Simulation summary

## orthorhombic barium disilicide (Pnma), (010) plane strained biaxially by +1.6%
r²SCAN results
unit cell dimension a: 9.193 Å
b-axis length: 6.679 Å
unit-cell edge length c: 11.79 Å
volumetric mass density: 3.552 g/cm³
nearest-neighbor distance averaged over all atoms: 2.741 Å
smallest first-neighbour distance of silicon: 2.391 Å
expt.: BaSi2 (Pnma): a = 8.92, b = 6.75, c = 11.57 Å (diffraction, on the paper's own axes); unstrained BaSi2 (orthorhombic BaSi2 type, Pnma): density = 3.54 g/cm³